First-principles data

1. BaZnOS (barium zinc oxysulfide) (Cmcm, #63): r2SCAN meta-GGA lattice parameter a 3.954 Å, b 12.904 Å, c 6.124 Å; vs measured: a = 3.962, b = 12.854, c = 6.117 Å (240 K, diffraction, on the paper's own axes)
2. Mn₄Nb₂O₉ (P3̄c1, #165): revPBE lattice parameter a 5.343 Å, c 14.567 Å; vs measured: a = 5.329, c = 14.315 Å (diffraction)
3. BeAl₆O₁₀ (beryllium hexaaluminate) (P2₁/c, #14): optB88-vdW lattice parameter a 8.985 Å, b 13.922 Å, c 9.620 Å, β 90.02 deg
4. fluorite-type AuGa₂: OFR2 lattice parameter a 6.072 Å; vs measured: a = 6.07 Å (fluorite type (C1))
5. BiTeI (bismuth telluride iodide) (P3m1, #156): HSE06+D3 lattice parameter a 4.285 Å, c 6.710 Å; vs measured: a = 4.31, c = 6.83 Å (CdI2 type (C6))
6. akimotoite (MgSiO3) (R-3): HSE06 hybrid DFT lattice parameter a 4.724 Å, c 13.562 Å; vs measured: a = 4.736, c = 13.55 Å (akimotoite (ilmenite type), 298 K)
7. Mn₃Ta₂O₈ (I4₁/a, #88): r²SCAN+D3 (remark: D3 may have made this false) lattice parameter a 11.187 Å, c 9.768 Å; vs measured: a = 11.273 Å (tetragonal anion-deficient fluorite-related, 300 K, powder neutron diffraction)
8. ilmenite sodium bismuthate(V) (R3̄, #148): vdW-DF2 lattice parameter a 5.785 Å, c 16.067 Å; vs measured: a = 5.56, c = 16.02 Å (diffraction)